Computed values

Formula, Symmetry, System, Theory, Volume [Å³/atom], experiment
tetragonal In2 La3 Zn1, P4/mmm, +1.5% biaxial strain in the (001) plane, HSE, 30.1, -
MgNi2Al, P4/mmm, +0.75% uniaxial strain along [110], DFT-LDA, 12.3, -
Mg2SiO4, Fd-3m, -3.6% biaxial strain in the (001) plane, rigid-ion Morse (force field), 9.3, unstrained Mg2SiO4 (Fd-3m): volume 9.36 Å³/atom (diffraction)
orthorhombic Li3 Na3 Po2 Te1, Imm2, -, PBEsol+D3(BJ), 27.3, -
trigonal Ni2 P2 Zr1, P-3m1, -, r2SCAN+rVV10, 14.2, -
rhombohedral Hg4 Mg1 Te5, R3m, -, PET-MAD-S 1.6 (machine-learned potential), 35.2, -
monoclinic S4 W1 Zr1, P2/m, -, HSE06+D3(BJ), 18.3, -
tetragonal Cd1 Hg1 O2, P4/mmm, -, r²SCAN, 13.7, Cd1 Hg1 O2 (C2/m): volume 15.04 Å³/atom (diffraction)
Mg2NbPd3, P4/mmm, +2% biaxial strain in the (100) plane, HSE, 16.1, -
MgZn2Se3, P-4m2, -, PET-OMAD-S (machine-learned potential), 23.6, -
tetragonal Fe1 Rh2 Sb1, I4/mmm, -, HISS, 14.8, -
HfNi2Si2, I4/mmm, +1% uniaxial strain along [001], DFT-LDA, 13.0, -
tetragonal Ag1 In5 S4 Se4, P-42m, -, PET-OMat-S (machine-learned potential), 28.6, -
tetragonal Ag3 Au4 Cu1 Sc4, I4mm, -, PET-MAD-S 1.6 (machine-learned potential), 18.1, -
Ca2AuO2Br, R-3m, -1.5% biaxial strain in the (0001) plane, HSE, 19.6, -
CuRhPt2Al4, P4mm, -, GGA-PBEsol, 13.7, -